Q: What does PET-MAD-S 1.6 (machine-learned potential) give for rhombohedral Al2NP [R3m]?
A: The incompressibility is 122 GPa.

Task: estimate the DFT-HSE06 result for monoclinic LuTaO4 (lutetium tantalate) [Pc].
Answer: calculated smallest valence-to-conduction band gap at the same k-point 5.321 eV

Task: estimate the PBE+D3 result for tetragonal K2Ag2SeTe [P4mm].
Answer: lowest q = 0 optical phonon frequency ν_opt (minus sign if imaginary) 20.94 1/cm

Q: What does r2SCAN+rVV10 give for rhombohedral Pt3IrAl4 [R3] (uniaxially strained by +2% along [0001], zero transverse strain)?
A: The density of electronic states g(E) within roughly 0.2 eV on either side of the Fermi level is 0.447 states/eV per atom, the E_strain is 5.421 meV/atom and the σ (uniaxial, tension positive) is 5.917 GPa.

Task: estimate the DFT-PBE result for a sheet of InTeI (+3% uniaxial strain along a shortest lattice vector, other dimensions held).
Answer: electron affinity χ 4.37 eV

Task: estimate the LAK result for trigonal InGa5N6 [P3m1] ((0001) plane strained biaxially by +3%, remaining dimensions unchanged).
Answer: calculated smallest valence-to-conduction band gap at the same k-point 1.383 eV

Task: estimate the DFT-PBEsol result for rhombohedral AlH3 (aluminium hydride) [R-3c].
Answer: lattice constant a 4.334 Å, lattice parameter c 11.77 Å, ρ 1.562 g/cm3, average nearest-neighbor distance 1.724 Å, shortest Al nearest-neighbour distance 1.724 Å and maximum distance from Al to its first-shell neighbors 1.724 Å
When it is measured, a = 4.449, c = 11.804 Å (powder) and the density is 1.48 g/cm³.

Q: What does r2SCAN+D3(BJ) give for hexagonal SrTiO3 (strontium titanium oxide) [P6_3/mmc] (biaxially strained by +3.6% in the (0001) plane)?
A: The m_e* is 0.69 m_e.
Experimentally, SrTiO3 (Pm-3m) has an electron mass of 1.8 mₑ (roughly, a density-of-states mass, at light doping, below 9 K, from the electronic specific heat, on Nb-doped single crystals).